Simulation summary

At the PBEsol level, a nitrogen-for-carbon substitution (site 4 of 5) in 15R-carborundum (space group #160) (5% N) shows a lattice constant a of 3.076 Å, a lattice constant c of 37.70 Å, a mean distance from the doped site to its 4 nearest neighbours of 1.915 Å and a change in volume per atom of -0.504 %.

According to PBE, Pb substituting for Ga in GaAlO3 (space group R3c) (1 in 8) has a lattice constant a of 5.005 Å, a lattice constant c of 13.40 Å, a mean distance from the doped site to its 6 nearest neighbours of 2.301 Å and a change in volume per atom of 3.207 %.

According to r2SCAN, an indium-for-tin substitution (site 3 of 4) in orthorhombic SnGeSi (space group #25) (25% In) has a lattice constant a of 4.039 Å, a lattice constant b of 4.139 Å, a lattice constant c of 18.28 Å, a mean distance from the doped site to its 4 nearest neighbours of 2.755 Å and a change in volume per atom of -0.307 %.

According to PBEsol, In3Al5Sb8 (space group Pm) has a lattice constant a of 7.699 Å, a lattice constant b of 4.464 Å and a lattice constant c of 14.77 Å.

At the PBEsol level, orthorhombic CdHgS₂ (space group #31) shows a lattice constant a of 4.148 Å, a lattice constant b of 7.166 Å, a lattice constant c of 6.756 Å, a density of 6.236 g/cm³, a mean distance to the nearest neighbour of 2.527 Å and a shortest distance between two atoms of 2.519 Å.

According to PBEsol, a vanadium-for-titanium substitution in rhombohedral HfTiSi₂ (space group #166) (1 in 8) has a lattice constant a of 3.779 Å, a lattice constant c of 16.51 Å, a mean distance from the doped site to its 6 nearest neighbours of 2.466 Å and a change in volume per atom of -0.833 %.

According to PBEsol, monoclinic Au₂P₃ (space group #12) has a lattice constant a of 5.827 Å, a lattice constant b of 14.47 Å and a lattice constant c of 4.664 Å. As measured, it has a = 5.863, b = 14.439, c = 4.674 Å (X-ray diffraction, on the paper's own axes).

At the rev-vdW-DF2 level, a niobium-for-tantalum substitution in hexagonal TaWS₄ (space group #187) (1 in 4) shows a lattice constant a of 3.244 Å, a lattice constant c of 12.27 Å, a mean distance from the doped site to its 6 nearest neighbours of 2.464 Å and a change in volume per atom of -0.094 %.

According to PBEsol, Br substituting for S (site 4 of 5) in Zn6S5Te (space group P3m1) (1 in 20) has a lattice constant a of 3.906 Å, a lattice constant c of 19.05 Å, a mean distance from the doped site to its 4 nearest neighbours of 2.635 Å and a change in volume per atom of 1.930 %.

At the PBEsol level, a (110)-cut slab of AlAs (aluminium arsenide) (about 14 Å thick) shows a lattice constant a of 4.020 Å, a lattice constant b of 5.685 Å, a mean distance to the nearest neighbour of 2.446 Å and a height between the outermost atoms of 12.51 Å.

At the PBEsol level, a gallium-for-aluminum substitution in zinc-blende aluminum monophosphide (space group #216) (1 in 16) shows a lattice constant a of 5.469 Å, a mean distance from the doped site to its 4 nearest neighbours of 2.363 Å and a change in volume per atom of -0.104 %.

According to PBE+D3(BJ), 1T-iridium ditelluride has a lattice constant a of 3.938 Å and a lattice constant c of 5.292 Å. Experiment gives IrTe2 (P-3m1) a = 3.93 Å (CdI2 type).

At the PBEsol level, Hf4Zr3Sn (space group Pmm2) shows a lattice constant a of 3.192 Å, a lattice constant b of 10.07 Å and a lattice constant c of 5.418 Å.

According to r2SCAN, trigonal CdZnS₂ (space group #156) has a lattice constant a of 3.966 Å and a lattice constant c of 6.581 Å.

According to PBE, an aluminum-for-mercury substitution in trigonal CdHgTe₂ (space group #156) (25% Al) has a lattice constant a of 4.698 Å, a lattice constant c of 7.573 Å, a mean distance from the doped site to its 4 nearest neighbours of 2.704 Å and a change in volume per atom of -0.276 %.

At the PBE+D3(BJ) level, CdI2-type vanadium(IV) telluride shows a lattice constant a of 3.571 Å, a lattice constant c of 6.332 Å, a density of 7.272 g/cm³, a mean distance to the nearest neighbour of 2.674 Å and a mean spacing of the layers of 6.332 Å. When VTe2 (P-3m1) is measured, a = 3.689, c = 6.405 Å (CdI2 type).